First-principles data

Al4N3Sb [Pmm2] by r²SCAN => lowest zone-center optical phonon frequency (negative if imaginary) 113.4 cm⁻¹
YInGe2O7 [C2], under biaxial strain of -2% in the (001) plane by PBEsol => calculated band-gap energy 3.03 eV
LaLiSTe [R-3m], under biaxial strain of +1.5% in the (10-10) plane by PBEsol => strain energy per atom 2.435 meV/atom, ⟨σ_∥⟩ (tension positive) 0.959 GPa
V3Te4 [P63/m] by PBEsol => K_0 64 GPa
ordered AlP0.75Sb0.25 [Pmm2] by GFN1-xTB (tight binding) => average volume per atom 22.1 Å3/atom
Al2PSb [P-4m2], +2% biaxial strain in the (110) plane by r²SCAN => average volume per atom 25.2 Å3/atom
Ta4RhAu3 [I4/mmm] by optPBE-vdW => average volume per atom 17.2 Å3/atom
Ca2MgS3 [P-3m1] by PBEsol => CBM effective mass 0.43 m_0
BaVNiAs2 [I-4m2] by LDA => average DOS within approximately ±0.2 eV of the Fermi level 0.531 states/eV per atom, spin polarisation near the Fermi level 63.01 %, maximum spin magnetic moment on a single atom 1.027 μ_B
RhCu7 [Fm-3m] by LDA => average DOS within approximately ±0.2 eV of the Fermi level 0.467 states/eV per atom
Ti4AgAl3 [Pmmm] by LDA => average volume per atom 15.4 Å3/atom
PdSn2 [Fm-3m], +1.5% uniaxial strain parallel to [001] by r²SCAN (remark: without LO-TO splitting) => highest phonon wavenumber at q = 0 (without LO–TO splitting) 139 cm⁻¹
ordered Mg0.5Cd0.5HOCl [P3m1] by mBEEF => calculated band-gap energy 3.87 eV
ordered In0.5Al0.5Cl3 [C2], under biaxial strain of +1% in the (001) plane by r²SCAN+D3(BJ) => strain energy per atom 1.181 meV/atom, ⟨σ_∥⟩ (tension positive) 0.762 GPa
AlB2P2Sb [P3m1] by HSEsol => calculated band-gap energy 0.96 eV
MgLu2SiO6 [I4/m] by HSE06+BSE => refractive index at 589 nm including excitonic effects 2.087
wurtzite MgSe [P63mc], +1.2% biaxial strain in the (11-20) plane by PET-OMat-S (machine-learned potential) => average volume per atom 27.3 Å3/atom
VRhGa [I4mm] by r²SCAN => average DOS within approximately ±0.2 eV of the Fermi level 0.754 states/eV per atom, average v_F 2.932 10⁵ m/s, free-carrier plasma energy averaged over all directions 3.959 eV, in-plane Drude plasma frequency 3.416 eV, ħω_p,c 4.867 eV, directionally averaged resistivity–mean free path product 11.04 10⁻¹⁶ Ω m²
K5H4F [R-3m] by AM05 (remark: without LO-TO splitting) => highest phonon wavenumber at q = 0 (without LO–TO splitting) 786 cm⁻¹
ZrIrBi [F-43m] by LDA => K_0 157 GPa
NbRu2Al [Fm-3m], under biaxial strain of +0.5% in the (001) plane by rev-vdW-DF2 => average volume per atom 14.7 Å3/atom; vs experiment: unstrained NbRu2Al (Fm-3m): volume 14.43 Å³/atom (diffraction)
PtPd3 [P-6m2] by r²SCAN => average volume per atom 15.1 Å3/atom
Ca3MgAg2 [P4/mmm] by PET-MAD-S 1.6 (machine-learned potential) => elastic constant C44 23.53 GPa, Hill-averaged Poisson ratio 0.297, polycrystalline P-wave velocity 3.950 km/s, polycrystalline transverse sound velocity 2.123 km/s, Debye temperature from elastic constants 235.1 K
ordered CdBr1.25Cl0.75 [Pm] by HSE06+D3(BJ) => enthalpy of formation -1.23 eV per atom